DFT results

| Compound | Symmetry | System | Theory | Remark | Result | observed |
|---|---|---|---|---|---|---|
| LaSn | Cmcm | - | DFT (PBE) | - | volume 32.3 Å³ per atom | - |
| monoclinic LiMn₃O₄ | No. 12 | - | r2SCAN+U | - | volume 10.1 Å³ per atom | - |
| Li5OCl3 | P4/mmm | - | r2SCAN meta-GGA | - | formation energy -2.03 eV per atom | - |
| tetragonal FeLiPd₂ | No. 123 | - | r2SCAN meta-GGA | - | calculated band gap 0.00 eV | - |
| monoclinic PS₂Si | No. 10 | - | r2SCAN+rVV10 | - | mass that the first step gives off as S 26.0 % | - |
| monoclinic CuGdS₂ | No. 14 | - | r2SCAN meta-GGA | - | density 6.24 g/cm³; energy above competing phases -24 meV/atom; cohesive energy 5.05 eV/atom | - |
| trigonal GdISi | No. 164 | - | r2SCAN+rVV10 | - | volume 27.8 Å³ per atom | - |
| Ba5Ni5F29 | P1 | - | r2SCAN+U | - | formation energy -2.70 eV per atom | - |
| orthorhombic GaMnO₅Sr₂ | No. 36 | - | r2SCAN meta-GGA | - | largest atomic moment 3.09 μB; magnetisation 0.40 T; lead of parallel spins over the best other order 3 meV per magnetic atom | GaMnO5Sr2 (Ima2): ordered moment 3.16 μB (for Mn, neutron powder diffraction) |
| NiAs-type PdSb | - | compare: mixture | RPBE against the same mixture | - | energy in RPBE above the mixture of its competing phases -32 meV per atom | - |
| Rb2Be2O3 | P21/c | - | r2SCAN meta-GGA | - | volume 17.9 Å³ per atom | - |
| rhombohedral EuS₅Zr₄ | No. 166 | - | r2SCAN meta-GGA | - | shear modulus 49 GPa; Young's modulus 127 GPa | - |
| tetragonal AsFeO₄ | No. 82 | - | DFT (PBE) | - | magnetic moment 0.00 μB per atom | - |
| rhombohedral As₂CaU | No. 166 | - | r2SCAN meta-GGA | - | density 6.77 g/cm³; energy above competing phases -22 meV/atom; cohesive energy 4.64 eV/atom | - |
| hexagonal Al₂Gd | No. 194 | - | DFT (PBE) | - | formation energy -0.51 eV per atom | - |
| monoclinic BaKNbO₄ | No. 12 | - | r2SCAN meta-GGA | - | density 4.27 g/cm³; cohesive energy 5.82 eV/atom | - |
| La4Si2Bi | I-42d | - | PBEsol, harmonic | - | lowest optical phonon at Γ (negative if imaginary) by PBEsol 50 cm⁻¹; highest phonon at Γ without the LO shift by PBEsol 248 cm⁻¹; lowest phonon among the waves that double the cell (negative if imaginary) by PBEsol 38 cm⁻¹; most imaginary phonon (negative, or 0 if there is none) by PBEsol 0 cm⁻¹; top of the phonon spectrum by PBEsol 252 cm⁻¹; mean phonon frequency by PBEsol 119 cm⁻¹ | - |
| Sr2NbMoO6 | P21/c | - | r2SCAN meta-GGA | - | formation energy -2.92 eV per atom | - |
| 2H-TaS2 | P63/mmc | - | r2SCAN+rVV10 | the magnetic order is undecided | size of the spin polarisation at Fermi level 52 % | - |
| tetragonal Ge₂Np₂Sn | No. 127 | - | r2SCAN meta-GGA | - | density 10.33 g/cm³; energy above competing phases 14 meV/atom; cohesive energy 4.49 eV/atom; states at Fermi level 0.48 per eV per atom | - |
| V2FePd3 | Cmmm | - | r2SCAN meta-GGA | - | calculated band gap 0.00 eV | - |
| orthorhombic CaCl₄Cs₂ | No. 63 | - | r2SCAN+rVV10 | - | volume 34.4 Å³ per atom | - |
| K3CoF6 | P21/c | - | r2SCAN+U | - | density 3.11 g/cm³; energy above competing phases -24 meV/atom | K3CoF6 (cubic, Fm-3m): density 3.11 g/cm³ |
| monoclinic CrF₆Th | No. 13 | - | r2SCAN+rVV10 | - | calculated least direct gap 2.63 eV | - |